Compound  Symmetry  Case  observed  Theory  Remark  Result
Ga2Al3P4As  R3m  (11-20) surface, 3.9 Å film  -  GGA-PBEsol  -  E$_{surf}$ 0.7 J/m^2
titanium monosilicide(100)  Cmmm, orthorhombic  5.5 Å thick  -  GGA-PBE  -  E$_{surf}$ 1.6 J/m^2
HgMg$_3$S$_3$Se(11-20)  P3m1, trigonal  10.3 Å thick  -  GGA-PBE  -  ionization energy 5.9 eV
tetragonal zirconium trialuminide  -  neutral Zr antisite on the Al site (site 1 of 3), 40 atoms per supercell  -  GGA-PBEsol  -  density of states within about 0.4 eV of the Fermi energy 0.370 states/eV per atom
RuCoGeSi  P21  (100) surface, 4.6 Å film  -  GGA-PBEsol  -  work function 4.6 eV
Sn$_2$SSe$_2$Te  Pm, monoclinic  -  -  PET-MAD-S 1.6 (machine-learned potential)  doubtful: it includes the strain energy of another functional's geometry  formation energy per atom -0.3 eV/atom
TaW$_2$Mo$_2$(100)  C2/m, monoclinic  6.5 Å thick  -  GGA-PBEsol  -  density of states within about 0.2 eV of the Fermi energy 0.967 states/eV per atom
NbW(010)  Cmmm, orthorhombic  4.5 Å thick  -  GGA-PBEsol  doubtful: it includes the strain energy of another functional's geometry  E$_{surf}$ 2.9 J/m^2
caesium peroxide  Immm, orthorhombic  S on the O site, 1/16 substitution  -  HSE06@PBE  -  calculated largest spacing between adjacent energy levels near the Fermi level 3.242 eV; calculated gap between the highest occupied and lowest unoccupied levels 3.242 eV
iron monoaluminide(110)  Pm-3m, cubic  6.1 Å thick  -  GGA-PBE  -  E$_{surf}$ 2.0 J/m^2
Hf$_3$SeS$_5$  P31m, trigonal  freestanding sheet, 1L  -  PBE+D3(BJ)  -  energy of cleavage 0.4 J/m^2
PbSnSe$_2$(11-20)  R-3m, rhombohedral  8.5 Å thick  -  HSE06@PBE  -  conduction band minimum below the vacuum level 3.6 eV
Li$_2$AgAuO$_2$  Fmmm, orthorhombic  -  -  GGA-PBEsol  -  lattice constant a 3.840 angstrom; unit-cell edge length b 12.56 angstrom; cell parameter along the c axis 13.03 angstrom; mass per unit volume 7.408 g/cm3; average nearest-neighbor distance 1.986 angstrom; average distance between Ag and its 2 nearest neighbours 2.098 angstrom
Hf$_4$ZnSn  C2/m, monoclinic  -  -  PET-OMat-S (machine-learned potential)  -  bulk elastic modulus 105 GPa
zincblende gallium(III) phosphide(110)  F-43m, cubic  5.8 Å thick  ionisation energy 6.01 eV ((110) face)  GGA-PBE  -  ionization energy 5.4 eV
Sc$_6$CdIn  P-6m2, hexagonal  W on the Sc site (site 2 of 2), 1/18 substitution  -  GGA-PBE  doubtful: it includes the strain energy of another functional's geometry  substitution energy E$_{sub}$ 1.2 eV